DFT results

We ran DFT-PBE on GdY (space group No. 166) (remark: not the ground state) and found that its volume per atom is 32.4 A^3/atom.
We ran PET-OMAD-S (machine-learned potential) on Be₄TeO₇ (space group No. 216) and found that its volume per atom is 9.4 A^3/atom. Experimentally, Be4TeO7 (F-43m) has a volume of 9.06 Å³/atom (diffraction).
When Y₂ScAlN₄ (space group No. 160) is calculated with DFT (LDA), the calculated Eg is 0.15 eV.
When Li₂VSe₂ (space group No. 115) (+4.5% shear strain between [001] and [100]) is calculated with DFT-PBEsol, the nearest-neighbor distance averaged over all atoms is 2.522 Å, the minimum distance from Se to its nearest neighbors is 2.501 Å and the largest Se–ligand distance in the first coordination shell is 2.615 Å.
We ran SevenNet-l3i5 (machine-learned potential) on RuCo₂NiSi₈ (space group No. 123) and found that its VRH shear modulus G is 25.51 GPa, its Hill-averaged Young's modulus is 72.91 GPa, its c11 is 196.2 GPa, its c12 is 151.0 GPa, its c13 is 167.9 GPa and its c33 is 181.0 GPa.
When SnGe₄Si₇ (space group No. 8) is calculated with HSE06@PBE, the calculated Eg is 0.74 eV.
When 2H-aluminum nitride is calculated with DFT (LDA), the volume per atom is 10.3 A^3/atom. Experimentally, AlN (P63mc) has a volume of 10.43 Å³/atom (diffraction).
We ran DFT-PBEsol on NaCaP (space group No. 189) and found that its CBM effective mass is 0.26 m_0.
We ran DFT-PBE on Hf₂CrGa₃ (space group No. 57) and found that its heat of formation is -0.33 eV per atom.
We ran revPBE+D3(BJ) on 4H-zinc sulphide (-4.5% biaxial strain in the (0001) plane, other dimensions held) (remark: doubtful) and found that its mean in-plane normal stress in the tension-positive convention is -10.09 GPa.
We ran vdW-DF-cx on SnGeSb₂Te₅ (space group No. 160) (remark: doubtful: it includes the strain energy of another functional's geometry) and found that its heat of formation is -0.15 eV per atom.
When rhombohedral antimony (space group No. 166) (-1% biaxial strain in the (0001) plane) is calculated with DFT-PBE, the lowest zone-center optical phonon frequency (negative if imaginary) is 108.1 cm-1.